Calculated properties

Formula & Symmetry & Case & lab value & Functional & Computed band gap [eV] \\
\hline
CsAgMgTe$_{2}$ & I$\bar{4}$m2 & +1.5% uniaxial strain parallel to [100] & - & B3LYP & 2.87 \\
RuNiAg2 & Fm-3m & - & - & LDA (VWN) & 0.00 \\
BaSrLuAsO$_{6}$ & F$\bar{4}$3m & - & - & DD-PBE0 & 5.95 \\
Ga$_{3}$AlBP$_{5}$ & R3m & - & - & HSE06 hybrid DFT & 1.55 \\
WVPd$_{4}$ & P4/mmm & - & - & HSE06 hybrid DFT & 0.00 \\
HgTlInSnI$_{4}$ & Cm & - & - & HSE06 hybrid DFT & 2.14 \\
Fe2SiGe & P4/mmm & - & - & WC & 0.00 \\
Sr2Si3GeO10 & P-1 & on the lattice of Ca2Si3GeO10 & - & HSE06 hybrid DFT & 6.40 \\
Ti6HfSiC4 & P-6m2 & - & - & DFT (PBEsol) & 0.00 \\
YNbSe4 & I41/a & - & - & HSE12s & 1.10 \\
CdZn2HgSeTe3 & Cm & +2% biaxial strain in the (001) plane, other dimensions held & - & sX-LDA & 0.82 \\
wurtzite ZnO & P63mc & +4.5% shear strain between [1-100] and [11-20] & unstrained ZnO (P63mc): band gap 3.2 eV (300 K) & HSE06 hybrid DFT & 2.45 \\
CoIr3Sb4Te4 & R3 & - & - & DFT (PBEsol) & 0.52 \\
scheelite-type ScVO$_{4}$ & I4$_{1}$/a & - & ScVO4 (I41/amd): optical gap 3.49 eV (77 K, lowest band of the luminescence excitation spectrum) & GW (G0W0@r2SCAN) & 4.03 \\
CaMgAg2Zn & F222 & - & - & r2SCAN meta-GGA & 0.00 \\
TiZrSeTe$_{3}$ & P3m1 & with the lattice vectors of TiMoSeTe$_{3}$ & - & HSE06 hybrid DFT & 0.00 \\
Pt$_{4}$NbW$_{3}$ & I4/mmm & - & - & HSE06 hybrid DFT & 0.00 \\
TiRh$_{2}$Al & I4/mmm & - & - & HSEsol+SOC & 0.00 \\
PbWO$_{5}$ & Cm & - & - & DFT (PBEsol) & 0.61 \\
Pb$_{2}$Si$_{3}$Ge$_{5}$ & R3m & with the lattice vectors of Sn$_{2}$Si$_{3}$Ge$_{5}$ & - & DFT-LDA & 0.00 \\
AsNbO$_{4}$ & Cmc2$_{1}$ & - & - & HSE06 hybrid DFT & 3.41 \\
BaCaSe$_{2}$ & R$\bar{3}$m & - & - & r2SCAN meta-GGA & 2.28 \\
TiCo$_{2}$Si & Fm$\bar{3}$m & - & - & HSE06 hybrid DFT & 0.00 \\
Hg$_{3}$GeO$_{4}$ & P1 & - & - & DFT-LDA & 1.60 \\
CaPtPb$_{2}$O$_{6}$ & Cmmm & +1.5% uniaxial strain parallel to [100] & - & HSE06 hybrid DFT & 0.00 \\
ScNbO$_{4}$ & Cmc2$_{1}$ & +0.8% (001) biaxial strain & unstrained ScNbO4 (monoclinic wolframite-type, P2/c): band gap 4.8 eV (powder, UV-vis diffuse reflectance) & HSE06 hybrid DFT & 4.48 \\
Pb$_{3}$Sn$_{2}$SeTe$_{4}$ & I4mm & - & - & HSE06 hybrid DFT & 0.52 \\
K$_{2}$Zn$_{2}$STe$_{2}$ & C2/m & - & - & DFT (PBEsol) & 1.51 \\
La4RuCu & Cmmm & on the lattice of La4RuIr & - & HSEsol & 0.00 \\
TiMoGe$_{2}$Si$_{2}$ & F222 & - & - & DFT (PBEsol) & 0.00 \\
Cs4K3RbTe4 & P-43m & - & - & B3PW91 & 3.08 \\
AlBN$_{2}$ & Cm & +1% (100) biaxial strain & - & r2SCAN+rVV10 & 3.36 \\